[DFT (PBEsol)] MgMnBi [F-43m]: density = 7.016 g cm⁻³, mean distance to the closest neighbouring atom = 2.809 angstrom, a = 6.486 angstrom, average of the 8 shortest interatomic distances from the Mn site = 2.809 angstrom
[GW (G₀W₀@PBE)] rock-salt PbTe [Fm-3m]: computed VBM–CBM gap = 1.0 eV [observed: band gap 0.19 eV (rock salt, 4 K, earlier experiment)]
[DFT (r2SCAN)] Ti8Al4CN3 [P-3m1], -2% biaxial strain in the (0001) plane: strain perpendicular to the (0001) plane = 1.160 %
[DFT (PBEsol)] PbHgSTe [P4/mmm]: a = 4.124 angstrom, lattice parameter c = 6.332 angstrom, density = 8.749 g cm⁻³, mean distance to the closest neighbouring atom = 2.916 angstrom
[DFT (PBEsol)] Na6GaAlF12 [R-3m], keeping the Ag6GaAlF12 lattice: mean distance to the closest neighbouring atom = 2.009 angstrom, avg. 1NN shell distance (Na site) = 2.830 angstrom
[revPBE] V2TiC3 [P-3m1] (remark: doubtful: it includes the strain energy of another functional's geometry): formation enthalpy = -0.6 eV per atom
[PET-OMat-S+D3(BJ) (machine-learned potential)] tungsten disulfide [P63/mmc], ε = +4.5% along [1-100], all other strain components zero: lowest optical-branch frequency at the BZ center (negative for an imaginary mode) = 18.63 cm^-1
[mBJ] Ni4SiGeO8 [F-43m], under biaxial strain of -4.5% in the (001) plane: net magnetic moment μ = 0.6 μB per atom
[DFT (r2SCAN)] zirconium disulfide, freestanding sheet, keeping the ZrSe2 lattice: ionization energy = 7.0 eV
[DFT (PBE)] DyTlSeTe [R3m]: density = 7.358 g cm⁻³, mean distance to the closest neighbouring atom = 3.080 angstrom, a = 4.326 angstrom, lattice parameter c = 23.95 angstrom, average of the 6 shortest interatomic distances from the Dy site = 3.015 angstrom
[DFT (LDA)] VZrSe4 [P-6m2]: maximum spin magnetic moment on a single atom = 0.772 Bohr magnetons
[DFT (PBEsol)] Rb3TiF6 [I4/mmm]: electronic density of states near the Fermi level (within about 0.2 eV) = 0.624 states/eV per atom, spin polarization around the Fermi energy = 97.49 %, maximum spin magnetic moment on a single atom = 0.877 Bohr magnetons